Compound	Symmetry	Case	Theory	Result	expt.
InGaPAs	P3m1	uniaxial [0001] strain of +0.75%	DFT-PBEsol	mean transverse strain -0.148 %	-
CoAgAl2	P4/mmm	-3.6% biaxial strain in (001), no Poisson relaxation	PET-OMat-S (machine-learned potential)	energy relative to the unstrained cell 34.76 meV/atom; mean in-plane stress, positive in tension -12.19 GPa	-
PdIn2Zn	Pmm2	fixed PdCd2Zn cell	DFT-PBEsol	density of states within about 0.2 eV of the Fermi level 0.298 states/eV per atom; mean Fermi velocity 7.520 10⁵ m/s	-
cubic perovskite cesium lead trifluoride	-	uniaxial [001] strain of -0.5%	DFT-PBEsol	calculated smallest direct gap 2.489 eV	-
manganese(II) sulfide (MnS)	R-3m	+1.6% equibiaxial strain in (0001)	revTPSS	net magnetic moment 0.00 μB per atom	-
BaSrHf2O6	P4/mmm	uniaxial [110] strain of +1%	DFT-PBEsol	mean electron effective mass 0.45 electron masses	-
GaAlNSb	Cm	-	DFT-PBE	mean distance from the N site to its 4 nearest neighbours 2.066 Å	-
B1 lithium chloride	-	-	r²SCAN+D3(BJ)	volume 16.0 Å³ per atom	volume = 17.00 Å³/atom (diffraction)
corundum-type indium(III) oxide	-	+2.4% equibiaxial strain in (0001)	DFT-PBE	volume 13.6 Å³ per atom	unstrained In2O3 (R-3c): volume = 12.61 Å³/atom (diffraction)
C	-	sheet, +1% uniaxial strain in its plane, at right angles to a shortest lattice vector	AM05	energy relative to the unstrained cell 2.653 meV/atom; uniaxial stress, positive in tension 3.396 N/m	-
RbKBrI	P4/mmm	+1.2% equibiaxial strain in (001)	DFT-PBE	calculated band gap 3.92 eV	-
PdNi3GeSi3	Pm	+2% equibiaxial strain in (100)	DFT-PBEsol	density of states within about 0.2 eV of the Fermi level 0.301 states/eV per atom; energy relative to the unstrained cell 8.343 meV/atom; mean in-plane stress, positive in tension 4.861 GPa	-
Au2ClI	Amm2	-	HSE06+SOC	calculated smallest direct gap 0.731 eV	-
tantalum metal (Ta)	Im-3m	-	DFT-r2SCAN	bulk modulus 204 GPa	bulk modulus = 194.2 GPa (298 K, isothermal, ultrasonic)
CdSn5O6	Cm	uniaxial [100] strain of +0.75%	HSE06+D3(BJ)	calculated band gap 0.95 eV	-
RuIrNiSi6	P3m1	-	vdW-DF-C09	volume 14.7 Å³ per atom	-